{"formula": "HfTiS4", "sg": "P-3m1", "xc": "rev-vdW-DF2", "mean atomic volume [A^3/atom]": 20.4}
{"formula": "ordered W0.5Mo0.5O3", "sg": "#25", "xc": "PET-MAD-S 1.6 (machine-learned potential)", "mean atomic volume [A^3/atom]": 14.1}
{"formula": "Sr2TiMnO6", "sg": "P4/mmm", "xc": "PBEsol", "remark": "not the ground state; doubtful", "density of electronic states g(E) within roughly 0.2 eV on either side of the Fermi level [states/eV per atom]": 0.090, "spin polarization near E_F [%]": 94.79}
{"formula": "ordered Ge0.5Si0.5O2", "sg": "#65", "case": "(100) plane strained biaxially by -1%", "xc": "HSE06@PBE", "computed electronic band gap [eV]": 4.93}
{"formula": "sodium mercury iodide (Na2HgI4)", "sg": "#82", "case": "(001) plane strained biaxially by -2%", "xc": "PBEsol", "mean atomic volume [A^3/atom]": 41.6}
{"formula": "Sr2CdP2", "sg": "Ibam", "case": "on the lattice of Sr2ZnP2", "xc": "HSE06", "computed direct gap E_g,dir [eV]": 1.653}
{"formula": "cadmium tin telluride (Cd3SnTe4)", "sg": "#221", "xc": "PBEsol", "lowest Γ-point phonon frequency excluding acoustic modes (imaginary reported as negative) [1/cm]": 31.06}
{"formula": "tantalum zirconium nitride (Ta2ZrN3)", "sg": "#189", "xc": "PET-OMAD-S (machine-learned potential)", "lowest Γ-point phonon frequency excluding acoustic modes (imaginary reported as negative) [1/cm]": 169.7}
{"formula": "OsTe2", "sg": "Pa-3", "xc": "LAK", "mean atomic volume [A^3/atom]": 23.1, "measured": "volume = 21.81 Å³/atom (diffraction)"}
{"formula": "AsSbCl3I3", "sg": "#143", "xc": "MACE-MPA-0+D3(BJ) (machine-learned potential)", "mean atomic volume [A^3/atom]": 36.0}
{"formula": "cadmium manganese oxide (CdMnO2)", "sg": "#166", "case": "at 15 GPa", "xc": "r2SCAN", "remark": "doubtful", "density of electronic states g(E) within roughly 0.2 eV on either side of the Fermi level [states/eV per atom]": 0.070, "spin polarization near E_F [%]": 87.52}
{"formula": "yttrium gallium aluminum nitride (YGa2AlN4)", "sg": "#160", "xc": "SevenNet-l3i5 (machine-learned potential)", "formation enthalpy [eV per atom]": -0.61}
{"formula": "intermetallic AgCuNiSn", "sg": "#25", "xc": "PW91", "computed electronic band gap [eV]": 0.00}
{"formula": "molybdenum iron boride (MoFeB2)", "sg": "#26", "case": "in the CrFeB2 lattice", "xc": "PBEsol", "density of electronic states g(E) within roughly 0.2 eV on either side of the Fermi level [states/eV per atom]": 0.609, "spin polarization near E_F [%]": -38.25, "maximum site-projected spin moment [Bohr magnetons]": 1.068}
{"formula": "cubic double perovskite Sr2CdWO6", "sg": "Fm-3m", "case": "at 2 GPa", "xc": "LDA", "electron band mass [m_0]": 2.10}
{"formula": "Ga4TeSe2S", "sg": "#156", "xc": "PBE+D3(BJ)", "formation enthalpy [eV per atom]": -0.50}
{"formula": "rock-salt ScN", "sg": "Fm-3m", "case": "+3% uniaxial strain along [001]", "xc": "PBE", "E_strained − E_unstrained [meV atom⁻¹]": 9.511, "stress along the uniaxial loading direction (positive for tension) [GPa]": 8.765}
{"formula": "InBAsSb", "sg": "#156", "xc": "PBE", "mean atomic volume [A^3/atom]": 23.7}
{"formula": "HfO2", "sg": "P42/nmc", "case": "-1.5% biaxial strain in the (001) plane, other dimensions held", "xc": "HSE06@PBE", "computed electronic band gap [eV]": 6.41, "measured": "unstrained HfO2 (phase not stated): band gap = 5.5 eV"}
{"formula": "magnesium zinc tin oxide (MgZnSnO4)", "sg": "#74", "case": "at 1.5 GPa", "xc": "PBEsol", "remark": "doubtful", "directionally averaged hole effective mass (harmonic mean) [m_0]": 1.544}
{"formula": "indium aluminum nitride (In5AlN6)", "sg": "#146", "case": "(0001) plane strained biaxially by -1.2%", "xc": "GFN1-xTB (tight binding)", "E_strained − E_unstrained [meV atom⁻¹]": 2.139, "average in-plane stress (σ_xx + σ_yy)/2 (tensile > 0) [GPa]": -1.760}
{"formula": "zirconium oxide (ZrO2)", "sg": "#61", "xc": "MACE-MPA-0 (machine-learned potential)", "mean atomic volume [A^3/atom]": 13.9, "measured": "ZrO2 (P21/c): volume = 11.72 Å³/atom (diffraction)"}
{"formula": "ordered InTe0.5Se0.5", "case": "two-dimensional structure, +1% in-plane biaxial strain", "xc": "r2SCAN", "electron band mass [m_0]": 0.44}
{"formula": "intermetallic AuSn4", "sg": "#68", "case": "in the IrSn4 lattice", "xc": "LAK", "remark": "doubtful", "density of electronic states g(E) within roughly 0.2 eV on either side of the Fermi level [states/eV per atom]": 0.339}
{"formula": "calcium magnesium platinum oxide (CaMgPt3O8)", "sg": "#160", "xc": "MACE-MPA-0 (machine-learned potential)", "mean atomic volume [A^3/atom]": 12.8}
{"formula": "MgLa2O4", "sg": "I4/mmm", "case": "+1.6% uniaxial strain along [110]", "xc": "SevenNet-0 (machine-learned potential)", "E_strained − E_unstrained [meV atom⁻¹]": 1.587, "stress along the uniaxial loading direction (positive for tension) [GPa]": 2.282}
{"formula": "gold indium oxide (AuInO2)", "sg": "#166", "case": "-1% uniaxial deformation along [11-20]", "xc": "r2SCAN", "computed electronic band gap [eV]": 0.22}
{"formula": "tantalum niobium ruthenium carbide (Ta3Nb3Ru2C4)", "sg": "#164", "case": "-2% uniaxial deformation along [1-100]", "xc": "PBE", "mean lateral strain ε_lat [%]": 0.522}
{"formula": "scandium indium nitride (Sc4In3N7)", "sg": "#166", "case": "ordered, space group R-3m, 14% unlike pairs", "xc": "PBE", "ΔE relative to the R-3m ordered structure (29% unlike pairs) [meV atom⁻¹]": -8.856}
{"formula": "B82 Ni2In", "case": "at 4 GPa", "xc": "LDA", "mean atomic volume [A^3/atom]": 12.9, "measured": "Ni2In (P63/mmc) at ambient pressure: volume = 13.56 Å³/atom (diffraction)"}
{"formula": "BiAlPAs", "sg": "#25", "case": "at 1 GPa", "xc": "PBEsol", "cell length a [angstrom]": 4.015, "b lattice parameter [angstrom]": 4.241, "lattice parameter c [angstrom]": 6.261, "D_calc [g cm⁻³]": 5.325, "nearest-neighbor distance averaged over all atoms [angstrom]": 2.484, "shortest P nearest-neighbour distance [angstrom]": 2.357}
{"formula": "CoZnO2", "sg": "P1", "case": "on the lattice of MnZnO2", "xc": "PBE", "remark": "doubtful", "density of electronic states g(E) within roughly 0.4 eV on either side of the Fermi level [states/eV per atom]": 0.177, "maximum site-projected spin moment [Bohr magnetons]": 2.278}